LiInS2 (Pna21): calculated and measured properties

Lattice thermal conductivity at 300 K: calculated: Boltzmann equation in r²SCAN 6.43 W/(m K); Boltzmann equation in the hybrid HSE06, by the Boltzmann equation in HSE06 6.63 W/(m K); r²SCAN 6.5 W/(m K); Boltzmann equation in r²SCAN+rVV10 6.44 W/(m K) | measured: 0.076 W/(cm K), or 7.6 W/(m K) (thermal conductivity)
Highest zone-center phonon (calculated without LO-TO splitting): calculated: MACE-MPA-0 (machine-learned potential) 371.2 cm⁻¹; GGA-PBE 360.7 cm⁻¹; GGA-PBEsol 381.7 cm⁻¹; r²SCAN 379.6 cm⁻¹ | measured: 400.4 cm⁻¹ (single crystal, polarized infrared reflectivity fit)